DFT results

We ran PBEsol on Rb2HgSe (Fm-3m) and found that its K_0 is 18 GPa.

When CaIn₃ (Pm-3m, #221) is calculated with LDA, the K_0 is 49 GPa.

We ran PET-MAD-S 1.6 (machine-learned potential) on RbLiTa₂O₆ (Pmm2, #25) and found that its K_0 is 145 GPa.

We ran PET-OMAD-S (machine-learned potential) on Zn₂Hf₂BiSb (Imma, #74) and found that its K_0 is 79 GPa.

We ran PET-OMAD-S+D3(BJ) (machine-learned potential) on CsKNa2Te2 (P4mm) and found that its K_0 is 19 GPa.

We ran MACE-MPA-0 (machine-learned potential) on W5MoN6 (P-6m2) and found that its K_0 is 480 GPa.

We ran rVV10 on NbBTe (R-3m, #166) and found that its K_0 is 72 GPa.

We ran PBEsol on VFeO₃ (R3, #146) and found that its K_0 is 177 GPa.

We ran PBEsol on tetragonal lanthanum vanadate and found that its K_0 is 116 GPa. When LaVO4 (I41/amd) is measured, the bulk modulus is 93 GPa (nanostructure, high-pressure XRD).

When ScLiSe₂ (P-3m1, #164) is calculated with MACE-MPA-0+D3(BJ) (machine-learned potential), the K_0 is 52 GPa.

We ran HSE12s on Ta₂MoN₃ (R32, #155) and found that its K_0 is 388 GPa.

We ran MACE-MPA-0 (machine-learned potential) on SrSb₃ (C2/m, #12) and found that its K_0 is 32 GPa.

We ran HSE06 on Ga₂CO (R-3m, #166) and found that its K_0 is 185 GPa.

We ran HSE06 on Sc2IrNi3 (R-3m) and found that its K_0 is 172 GPa.

When Mg₃Hg₂ZnSe₆ (P3m1, #156) is calculated with PET-MAD-S 1.6 (machine-learned potential), the K_0 is 48 GPa.

When Ca₄SeSF₄ (C2/m, #12) is calculated with SevenNet-0 (machine-learned potential), the K_0 is 60 GPa.